SnPt3S2Se6, sheet by r2SCAN (remark: doubtful) → valence band maximum below the vacuum level 6.05 eV
cubic ordered Sn0.125Si0.875 (space group No. 215), Va_Sn^×, periodic cell with 64 atoms by r2SCAN → mean outward relaxation of the nearest neighbours around the defect -0.270 Å, greatest distance moved by any host atom 0.270 Å
B2 ruthenium monoaluminide (space group No. 221) by LDA → density of states within about 0.4 eV of the Fermi energy 0.732 states/eV per atom
trigonal Mg2CdZnO4 (space group No. 156) by PBE → formation enthalpy -1.91 eV/atom
4H-SiC (space group P63mc), Ga substituting for Si (site 2 of 2), 1 in 16 by PBE+D3(BJ) (remark: doubtful: it includes the strain energy of another functional's geometry) → substitution energy E_sub 2.71 eV
diamond cubic elemental silicon (space group No. 227), (001) facet, hydrogen-terminated film, 21.8 Å thick by r2SCAN → valence band maximum below the vacuum level 4.95 eV
orthorhombic Sn3Ge2C3 (space group No. 35) by PET-MAD-S 1.6 (machine-learned potential) → volume 18.5 Å³ per atom
orthorhombic In3GaAs2Sb2 (space group No. 42) by r2SCAN → longitudinal sound velocity vl (polycrystalline) 3.988 km s⁻¹, aggregate shear-wave velocity VS 2.222 km s⁻¹, Debye temperature derived from elastic moduli 236.6 K
monoclinic SnGe2SiO8 (space group No. 12), Cl_O (next to 2 Ge and 1 Si), with 4.17% chlorine by r2SCAN → lattice parameter along the a axis 9.098 Å, unit-cell edge length b 5.904 Å, length of lattice vector c 4.558 Å, doped-site bond distance d_avg, averaged over the 3 nearest neighbours 2.312 Å, volume change per atom 6.366 %
hexagonal BN (boron nitride) (space group No. 187) by revPBE (remark: doubtful: it includes the strain energy of another functional's geometry) → formation enthalpy -1.13 eV/atom [experiment: BN (P63/mmc): formation enthalpy = -250.7 kJ/mol, or -1.299 eV/atom (powder, 298.15 K, fluorine bomb calorimetry)]
TaAs (space group I41md) by PET-OMat-S (machine-learned potential) → volume 17.6 Å³ per atom
monoclinic TaWSe4 (space group No. 8) by PBE+D3(BJ) → average interlayer distance d 6.253 Å
C49 zirconium disilicide, (001) facet, 9.1 Å thick film by r2SCAN (remark: doubtful: it includes the strain energy of another functional's geometry) → γ_surf 1.56 J m⁻²
monoclinic H4CdZnO4 (space group No. 10), freestanding sheet, thickness 1 layer by r2SCAN+D3(BJ) → electron affinity χ 1.46 eV
monoclinic MgZn5O6 (space group No. 5), (100) facet, 9.7 Å thick film by rigid-ion Morse (force field) → γ_surf 1.28 J m⁻²
WMo2TiSe8 (space group P-6m2), neutral Se vacancy (site 4 of 4), 36-atom cell, from the pure elements by MACE-MPA-0 (machine-learned potential) (remark: doubtful: it includes the strain energy of another functional's geometry) → E_form 2.55 eV
trigonal B3N2P (space group No. 156), O_N (site 1 of 2), with 5.56% oxygen by LDA → density of states within about 0.4 eV of the Fermi energy 0.068 states/eV per atom
rhombohedral La2IrAgSb2 (space group No. 160), (11-20) facet, 7.1 Å thick film by MACE-MPA-0 (machine-learned potential) → γ_surf 0.76 J m⁻²
Fe2B (space group I4/mcm), Mn substituting for Fe, 25% Mn by PBEsol → lattice parameter along the a axis 5.000 Å, length of lattice vector c 4.116 Å, doped-site bond distance d_avg, averaged over the 15 nearest neighbours 2.450 Å, volume change per atom -0.388 %
orthorhombic HfSnO4 (space group No. 30) by HSEsol → calculated band gap Eg 4.71 eV
hexagonal ScAgGe (space group No. 189), (10-10) facet, 9.8 Å thick film by r2SCAN → work function φ 4.32 eV
Bi4S4Br3Cl (space group Pm) by HSE06 → calculated band gap Eg 2.60 eV
monoclinic ZrTiWSi6 (space group No. 3), Va_Zr^×, periodic cell with 36 atoms by r2SCAN → mean outward relaxation of the nearest neighbours around the defect -0.107 Å, greatest distance moved by any host atom 0.166 Å
beta-zinc pyrovanadate, (110) facet, 10.1 Å thick film by LDA+U (remark: doubtful: it includes the strain energy of another functional's geometry) → γ_surf 0.81 J m⁻²
orthorhombic ordered Zr0.5Ti0.5Si (space group No. 31), Ge_Si (next to 2 Si, 4 Ti and 3 Zr), 1 in every 16 substituted by PBE → density of states within about 0.4 eV of the Fermi energy 0.360 states/eV per atom
zinc-blende ZnO by PBE → lattice parameter along the a axis 4.619 Å, mass density 5.486 g/cm^3, nearest-neighbor distance averaged over all atoms 2.000 Å, shortest interatomic distance 2.000 Å [experiment: a = 4.463 Å (zinc blende); ZnO (zincite, P63mc): density = 5.68 g/cm³ (specific gravity)]
FeB-type manganese monoboride, (001) facet, 6.2 Å thick film by PBE → density of states within about 0.2 eV of the Fermi energy 0.730 states/eV per atom, degree of spin polarisation around EF 22.38 %, maximum spin magnetic moment on a single atom 2.520 μ_B
orthorhombic ordered Ge0.25Si0.75 (space group No. 63), Si_Ge^×, 32-site supercell, μ_Si at the Si-rich limit by LDA (remark: doubtful: it includes the strain energy of another functional's geometry) → E_form 0.05 eV
monoclinic SiGe2N4 (space group No. 11), (010) facet, 4.5 Å thick film by optB88-vdW → electron affinity χ 5.60 eV
hexagonal WS2 (tungsten(IV) sulfide) (space group No. 194), freestanding sheet, thickness 1 layer by PBE+D3(BJ) → calculated band gap Eg 1.92 eV [experiment: WS2 (2H, P63/mmc): optical gap = 1.99 eV (monolayer, film, photoluminescence)]
CrCo2Si Heusler alloy, (110) facet, 5.9 Å thick film by PBEsol → net spin moment 0.56 μB/atom
tetragonal RuNi (space group No. 123), (101) facet, 4.2 Å thick film by PBEsol (remark: doubtful: it includes the strain energy of another functional's geometry) → γ_surf 2.28 J m⁻²